At the r²SCAN level, BaZn (space group No. 221) shows an average volume per atom of 34.0 Å³ per atom. At the LDA level, ZrPt3S4Se4 (space group No. 10) (remark: doubtful: it includes the strain energy of another functional's geometry) shows an E_form of -0.64 eV/atom. In experiments on unstrained SnSe2 (P-3m1), the smallest direct gap is 1.62 eV (optical measurement). According to PBE+D3(BJ), 1T-tin diselenide (+1% biaxial strain in the (0001) plane) has a computed direct gap Eg,dir of 0.593 eV. According to PET-OMat-S (machine-learned potential), Pd4GeSi (space group P-6m2) has a stiffness matrix element C11 of 199.3 GPa, a stiffness matrix element C12 of 217.9 GPa, a stiffness matrix element C13 of 120.6 GPa, a stiffness matrix element C33 of 176.5 GPa and a stiffness matrix element C44 of 45.10 GPa. At the HSE06@PBE level, SnSiGeO6 (space group No. 1) (+2.4% biaxial strain in the (010) plane) shows a computed VBM–CBM gap of 4.80 eV. Measurements on As2Se3 (C2/m) find a volume of 23.13 Å³/atom (diffraction). At the CHGNet 0.3.0+D3(BJ) (machine-learned potential) level, As2Se3 (space group C2/m) (remark: doubtful: it relaxed to a cell whose proportions differ from the given one's by over 8%) shows an average volume per atom of 22.8 Å³ per atom. At the LDA level, titanium arsenide (space group No. 225) (-4.5% biaxial strain in the (001) plane) shows an electronic density of states near the Fermi level (within about 0.2 eV) of 0.722 states/eV per atom and an average band velocity magnitude at EF of 4.610 10⁵ m/s. According to GGA-PBEsol, cobalt aluminide (space group No. 8) has an electronic density of states near the Fermi level (within about 0.2 eV) of 0.842 states/eV per atom, an electron spin polarization in an energy window around EF of -28.67 % and a largest local spin magnetic moment μ_spin of 0.656 μ_B. According to LAK, ordered Ta0.25Nb0.75Se2 (space group No. 12) (at 5 GPa) has a computed VBM–CBM gap of 0.00 eV. At the GGA-PBE level, Dy6Co2In (space group Immm) shows a unit-cell parameter a of 9.331 angstrom, a lattice parameter b of 9.670 angstrom and a c lattice constant of 9.963 angstrom. According to LDA, ordered MnS0.5Te0.5 (space group No. 187) (+3.6% shear strain between [11-20] and [0001]) (remark: doubtful) has an electronic density of states near the Fermi level (within about 0.2 eV) of 0.242 states/eV per atom. At the r²SCAN level, ordered PbS0.5Te0.5 (space group No. 25) shows a computed VBM–CBM gap of 0.80 eV. At the SCAN level, RuNbS4 (space group P-6m2) shows an electronic density of states near the Fermi level (within about 0.2 eV) of 0.753 states/eV per atom. According to GGA-PBEsol, TiVO4 (space group No. 113) (+3% biaxial strain in the (100) plane, other dimensions held) has an average nearest-neighbor distance ⟨dNN⟩ of 1.884 angstrom, a distance from vanadium to the closest atom in its first coordination shell of 1.864 angstrom and a maximum first-shell bond length around vanadium of 2.029 angstrom. According to LDA, Fe3SO6 (space group No. 146) has an electronic density of states near the Fermi level (within about 0.2 eV) of 0.749 states/eV per atom, an electron spin polarization in an energy window around EF of -75.57 % and a largest local spin magnetic moment μ_spin of 3.199 μ_B. At the SCAN level, LaZrNO2 (space group I212121) (on the lattice of LaTiNO2) shows a hole conductivity effective mass (directional harmonic mean) of 1.148 mₑ. According to GGA-PBEsol, Ga4As3P (space group Cm) (-3% biaxial strain in the (001) plane, other dimensions held) has an average nearest-neighbor distance ⟨dNN⟩ of 2.357 angstrom, a distance from gallium to the closest atom in its first coordination shell of 2.330 angstrom and a maximum first-shell bond length around gallium of 2.408 angstrom. According to PBE+rVV10L, TiSn2Te6 (space group No. 164) has an electronic density of states near the Fermi level (within about 0.2 eV) of 0.577 states/eV per atom. According to GGA-PBEsol, K2BiSbF12 (space group No. 65) (remark: doubtful) has a lattice parameter b of 7.629 angstrom, a distance from potassium to the closest atom in its first coordination shell of 2.614 angstrom and a maximum first-shell bond length around potassium of 2.632 angstrom. According to GGA-PBE, ScMnB3C (space group No. 55) has an E_form of -0.49 eV/atom. According to GGA-PBE, Ta2Nb2Mo2C3 (space group C2/m) (+3% biaxial strain in the (001) plane) has an electronic density of states near the Fermi level (within about 0.2 eV) of 0.414 states/eV per atom. At the GGA-PBE level, Hg2BiBr (space group R-3m) (at 2 GPa) shows an average volume per atom of 29.4 Å³ per atom. At the LAK level, HfNb3Si8 (space group No. 21) (remark: doubtful: it includes the strain energy of another functional's geometry) shows an E_form of -0.41 eV/atom. Experiment gives Se (P3121) a bulk modulus of 9.1 GPa (hexagonal, 298 K). At the r2SCAN+D3(BJ) level, trigonal selenium shows a K0 of 19 GPa.